According to PBE+U, TiSiO4 [F-43m] has a volume of 21 Å³/atom.
At the GFN1-xTB (tight binding) level, 19H-CSi [P3m1] shows a volume of 11 Å³/atom. In the lab, it shows a volume of 10.34 Å³/atom (diffraction).
According to rev-vdW-DF2, trigonal ordered MoSe$_{0.25}$Te$_{1.75}$ [P3m1] has a volume of 25 Å³/atom.
According to PBEsol, tetragonal Co$_3$FeNi$_3$Pd [P-4m2] has a volume of 11 Å³/atom.
At the MACE-MPA-0 (machine-learned potential) level, monoclinic ordered GaAs$_{0.25}$Sb$_{0.75}$ [Cm] shows a volume of 28 Å³/atom.
According to PBE+D3(BJ), trigonal CdHgS$_3$Zn [P3m1] has a volume of 23 Å³/atom.
At the PBEsol level, trigonal AlRhRu [P3m1] shows a volume of 14 Å³/atom.
According to SevenNet-0 (machine-learned potential), tetragonal InLaSb [I4$_1$md] (remark: doubtful: it relaxed to a cell whose proportions differ from the given one's by over 8%) has a volume of 33 Å³/atom.